Simulation summary

[PBEsol] MgSiO3 (#14), biaxial ε∥ = +3%, (100) plane: volume per atom = 11.0 A^3/atom; vs measured: unstrained MgSiO3 (Pbca): volume = 10.41 Å³/atom (diffraction)
[r2SCAN+rVV10] C10H3Br2Cl2IN2 (#1): volume per atom = 16.4 A^3/atom; vs measured: volume = 16.71 Å³/atom (110 K, diffraction)
[r2SCAN] UMn2Ge2 (I4/mmm) (remark: doubtful): volume per atom = 18.5 A^3/atom; vs measured: volume = 17.12 Å³/atom (diffraction)
[PBEsol] Pd2AlSn (#14), under uniaxial strain of -0.8% in the [001] direction: volume per atom = 17.0 A^3/atom
[PBEsol] Pb4CdSe2Te3 (#160): volume per atom = 30.0 A^3/atom
[MACE-MPA-0 (machine-learned potential)] SiP2O7 (#176): volume per atom = 12.0 A^3/atom; vs measured: SiP2O7 (P21/c): volume = 11.01 Å³/atom (diffraction)
[r2SCAN] Ag2AlInSTe3 (P1): volume per atom = 29.7 A^3/atom
[LDA] NbRh4Al (#216): volume per atom = 14.7 A^3/atom
[r2SCAN] Nb5Ga6 (Cmmm): volume per atom = 16.4 A^3/atom
[PBEsol] PdAuIn3 (#10): volume per atom = 20.7 A^3/atom
[PET-MAD-S 1.6+D3(BJ) (machine-learned potential)] K2Na2PoTe (P4/nmm): volume per atom = 34.4 A^3/atom
[rVV10] C5H10N2Te2 (C2/c), at 6 GPa: volume per atom = 8.7 A^3/atom
[MACE-MPA-0 (machine-learned potential)] HfScRu (Pmmm): volume per atom = 18.8 A^3/atom
[r2SCAN] Ni9AuPb2 (#123): volume per atom = 13.0 A^3/atom
[EAM (force field)] Ni5Cu2Au2 (#71), biaxial ε∥ = +1%, (001) plane: volume per atom = 12.5 A^3/atom
[PBEsol] MnIrCoGe (#216): volume per atom = 12.7 A^3/atom
[PBEsol] Ga4Al3As7 (#146), P = 2 GPa: volume per atom = 22.2 A^3/atom
[MACE-MPA-0 (machine-learned potential)] Sr6In2O (#225), under uniaxial strain of -0.5% in the [111] direction: volume per atom = 33.8 A^3/atom
[HSE06] MgZn3Hg2Te6 (#5): volume per atom = 31.7 A^3/atom
[LDA] Ir3Si2 (#164): volume per atom = 13.9 A^3/atom
[PET-MAD-S 1.6 (machine-learned potential)] Au4SrAs2 (#166): volume per atom = 21.1 A^3/atom
[r2SCAN] SnPb4SeTe4 (#139): volume per atom = 33.5 A^3/atom
[PET-OMat-S (machine-learned potential)] K2MgZrSe3S (Pm): volume per atom = 26.0 A^3/atom
[PET-OMAD-S (machine-learned potential)] SnC (#115): volume per atom = 17.5 A^3/atom
[HSE06] AgBC4P4 (P-43m): volume per atom = 27.8 A^3/atom
[WC] Ti4CoHg (P4/mmm): volume per atom = 15.8 A^3/atom
[PET-OMat-S (machine-learned potential)] PbSiGe2 (Pmm2), +1.5% biaxial strain in the (001) plane: volume per atom = 27.7 A^3/atom
[r2SCAN] Ni3AlS4 (#121): volume per atom = 16.5 A^3/atom
[r2SCAN] Zr2Pd2Sn (#127): volume per atom = 19.3 A^3/atom
[HSE06] KSiO2H (#63) (remark: doubtful: it relaxed to a cell whose proportions differ from the given one's by over 8%): volume per atom = 25.6 A^3/atom
[PBEsol] CdIn4P4S (R3m), +2% biaxial strain in the (0001) plane: volume per atom = 26.0 A^3/atom
[HSE06+D3] HfZrTiSe6 (#8), under uniaxial strain of +1% in the [100] direction: volume per atom = 24.7 A^3/atom